Calculated properties

Rb2NaTlI4 (P2/m, no. 10); SevenNet-0+D3(BJ) (machine-learned potential); volume 43 Å³/atom
ZrCoNiZn (F-43m, no. 216), uniaxial strain ε = -0.5% along [111]; MS-B86bl; volume 14 Å³/atom
YIr3B2 (P6/mmm); HSE06; lowest optical phonon at the zone centre (negative if imaginary) 61.77 cm⁻¹
AgCd2GaSe2S2 (Fmm2, no. 42); r2SCAN+D3(BJ)-ATM (remark: doubtful: it includes the strain energy of another functional's geometry); energy of mixing from AgCd2GaS4 and AgCd2GaSe4 in the I-42m structure 5.047 meV/atom
Y2AlSi3 (Imm2, no. 44); r2SCAN; density of states within about 0.2 eV of the Fermi level 0.375 states/eV per atom; Drude plasma energy (mean over directions) 4.348 eV; resistivity times mean free path, ρλ (mean over directions) 17.68 10⁻¹⁶ Ω m²
MgPtZn (Pm, no. 6); PBEsol; volume 15 Å³/atom
CaGe3S4 (Pm); r2SCANh; calculated band gap 1.1 eV
HfTiMo6 (Cmmm); PBEsol; density of states within about 0.2 eV of the Fermi level 0.775 states/eV per atom; shear modulus (Hill average) 79.96 GPa; Young's modulus (Hill average) 215.0 GPa; Poisson's ratio (Hill average) 0.344; longitudinal speed of sound in a polycrystal 5.644 km/s; transverse speed of sound in a polycrystal 2.752 km/s
AgInTe2 (I-42d, no. 122); r2SCAN+D3(BJ); calculated band gap 0.5 eV; vs lab value: band gap = 0.96 eV (chalcopyrite)
Hg3Zn5S5Se3 (P3m1), -1.2% biaxial strain in the (0001) plane; PET-OMAD-S (machine-learned potential) (remark: without LO-TO splitting); top optical phonon 325 cm-1
BeHg2Cd2S5 (Imm2, no. 44); PET-OMAD-S (machine-learned potential); shear modulus (Hill average) 20.63 GPa; Young's modulus (Hill average) 55.90 GPa; Poisson's ratio (Hill average) 0.355; longitudinal speed of sound in a polycrystal 3.950 km/s; transverse speed of sound in a polycrystal 1.873 km/s; elastic Debye temperature 222.4 K
ordered CsK0.5Rb0.5AuP (Pm, no. 6); evGW@r2SCAN; calculated band gap 1.9 eV
hexagonal LiO (P63/mmc, no. 194), +1.6% isotropic strain within the (10-10) plane; r2SCAN; energy relative to the unstrained cell 1.641 meV/atom; mean in-plane stress, positive in tension 2.902 GPa
Zn4Hg2Se4TeS (Cm); r2SCANh; calculated smallest direct gap 0.730 eV
V4ZnC2Sb (P-6m2, no. 187); PBEsol+DMFT; largest lasting moment of a d shell in the paramagnet 0.245 μB; largest instantaneous moment of a d shell 1.831 μB; mass enhancement of the quasiparticles 1.269
Ti2Pt3 (I4/mmm, no. 139); PBEsol; elastic constant C33 372.7 GPa; elastic constant C44 107.5 GPa; Poisson's ratio (Hill average) 0.328; longitudinal speed of sound in a polycrystal 4.781 km/s; transverse speed of sound in a polycrystal 2.419 km/s; elastic Debye temperature 327.7 K
orthorhombic OsB2, -2% isotropic strain within the (001) plane; AM05; volume 9 Å³/atom; vs lab value: unstrained OsB2 (Pmmn): volume = 9.18 Å³/atom (diffraction)
RbNiSe2 (I-4m2, no. 119); AM05; volume 25 Å³/atom
VCoGe (P63/mmc, no. 194), -0.8% isotropic strain within the (0001) plane; AM05; volume 12 Å³/atom
Mg2Pt3Zn3 (Amm2, no. 38); LDA (remark: doubtful: it includes the strain energy of another functional's geometry); energy of formation -0.6 eV/atom
CdAlBiTe (R3m, no. 160); PBEsol; elastic constant C44 16.05 GPa; Poisson's ratio (Hill average) 0.309; longitudinal speed of sound in a polycrystal 3.329 km/s; transverse speed of sound in a polycrystal 1.749 km/s; elastic Debye temperature 181.6 K
BAs (P63/mmc, no. 194); LDA; energy of formation 0.9 eV/atom
Cd7S6Se (R3m, no. 160); Stillinger-Weber (force field); bulk modulus 60 GPa
Nb3Au2 (I4/mmm, no. 139); r2SCAN-L; calculated band gap 0.0 eV
Mn2CoGe (F-43m, no. 216), -3% isotropic strain within the (001) plane; PBEsol (remark: doubtful: the cell isn't fully relaxed); density of states within about 0.2 eV of the Fermi level 0.884 states/eV per atom; mean Fermi velocity 1.306 10⁵ m/s; spin polarisation near the Fermi level 49.34 %; largest spin moment on one atom 2.562 μB; energy relative to the unstrained cell 19.35 meV/atom; mean in-plane stress, positive in tension 0.601 GPa
BePbN2 (I-42d); HSE06; density 8.670 g/cm³; mean distance to the nearest neighbour 1.891 Å; lattice constant a 4.539 Å; lattice constant c 9.081 Å; mean distance from the Pb site to its 4 nearest neighbours 2.168 Å
orthorhombic LaTaO4, -1.2% isotropic strain within the (010) plane; r2SCAN; lowest optical phonon at the zone centre (negative if imaginary) 66.66 cm⁻¹; mean electronic relative permittivity 4.688; long-wavelength refractive index (mean over directions) 2.165; vs lab value: unstrained LaTaO4 (monoclinic P21/c): electronic permittivity = 4.63 (ceramic, 300 K, infrared reflectivity fit)
Nb7Cr (Cmmm, no. 65); HSE06; calculated band gap 0.0 eV
LaYBi (Fmmm, no. 69); r2SCAN; calculated band gap 0.0 eV
HgPbSn2Te4 (P2/m, no. 10); PBEsol; mean distance from the Hg site to its 6 nearest neighbours 3.114 Å
Ga5AlAs6 (P31m, no. 157); PBEsol; lowest optical phonon at the zone centre (negative if imaginary) 55.98 cm⁻¹; mean lattice thermal conductivity at 300 K 25.60 W/(m K); lattice thermal conductivity across the c axis at 300 K 25.40 W/(m K); lattice thermal conductivity along the c axis at 300 K 25.99 W/(m K); mean lattice thermal conductivity at 300 K with a single isotope of each element 25.91 W/(m K)
ordered SrMnSn0.75Ge0.25 (I4mm, no. 107); PBEsol+DMFT (remark: not the ground state); largest lasting moment of a d shell in the paramagnet 3.501 μB; largest instantaneous moment of a d shell 3.640 μB